Calculated properties

Crystal & Space group & System & Method & Remark & Calculated band gap E$_{g}$ [eV] & measured \\
\hline
SrCaRuO$_{4}$ & I4mm, no. 107 & - & PBE & - & 0.0 & - \\
Cu2Sb-type MnAlGe & - & -2% uniaxial strain along [001] & PBE & - & 0.0 & unstrained MnAlGe (P4/nmm): band gap 0 eV (metallic, no gap) \\
WMoSe$_{4}$ & P$\bar{6}$m2, no. 187 & - & GW (G0W0@PBE) & doubtful & 1.1 & Mo0.5W0.5Se2 (monolayer, P63/mmc): optical gap 1.57 eV (monolayer, 300 K, photoluminescence) \\
Ge$_{2}$SbAlSe$_{5}$ & P3m1, no. 156 & - & rev-vdW-DF2 & - & 0.3 & - \\
Si & - & - & PBE0 & - & 1.8 & band gap 1.12 eV (diamond structure) \\
Sn$_{3}$GeO$_{8}$ & C2/m, no. 12 & - & PBE0@PBE & - & 3.4 & - \\
TaNbCN & P3m1, no. 156 & +2.4% uniaxial strain along [0001], other dimensions held & RPBE & - & 0.0 & - \\
GaAlN$_{2}$ & P3m1, no. 156 & -1.5% biaxial strain in the (0001) plane & TPSS & - & 2.7 & - \\